DFT results

crystal & symmetry & system & experiment & method & remark & result \\
\hline
monoclinic Al$_{2}$GaInP$_{4}$ & Cm & -1.5% biaxial strain parallel to (001) & - & hybrid DFT (HSE06) & - & calculated bandgap 2.09 eV \\
hexagonal Ga$_{2}$Ni$_{3}$Ba & P6/mmm & - & - & DFT (r2SCAN) & - & lowest zone-centre optic mode frequency (negative when imaginary) 22.81 cm-1; phonon contribution to the basal-plane electrical resistivity at 300 K 48.46 μΩ-cm; c-axis electron-phonon resistivity at 300 K 9.728 μΩ-cm; EPC constant λ 0.268; conduction-electron mean free path at 300 K 9.155 nm \\
tetragonal GaB$_{2}$N$_{2}$P & I$\bar{4}$m2 & pressurized to 9 GPa & - & DFT (PBEsol) & - & mean atomic volume 9.2 Å^3/atom \\
monoclinic V$_{4}$Nb$_{2}$N$_{3}$ & C2 & - & - & PBEsol+DMFT & - & maximum PM-phase persistent d-shell moment 0.197 μB; largest instantaneous d-electron local moment 1.828 μB; quasiparticle mass enhancement factor m*/m$_{b}$ 1.291 \\
cubic cesium hafnium iodide & Fm$\bar{3}$m & - & - & HISS & - & calculated smallest valence-to-conduction band gap at the same k-point 3.542 eV \\
cubic perovskite BaNbO3 & Pm-3m & - & - & r2SCAN+rVV10 & - & density of states within about 0.4 eV of the Fermi energy 0.253 states/eV per atom \\
anti-ReO3 copper(I) nitride & - & - & Cu3N (cubic anti-ReO3, Pm-3m): highest zone-centre phonon = 629.1 cm⁻¹ (film, FTIR reflectivity and transmissivity) & PBEsol+U & without LO-TO splitting & top zone-centre optical mode 678 cm-1 \\
AgIn2 & Fm-3m & on the lattice of CuIn2 & - & PBEsol+SOC & - & density of states within about 0.2 eV of the Fermi energy 0.320 states/eV per atom; mean Fermi speed 12.85 10⁵ m/s \\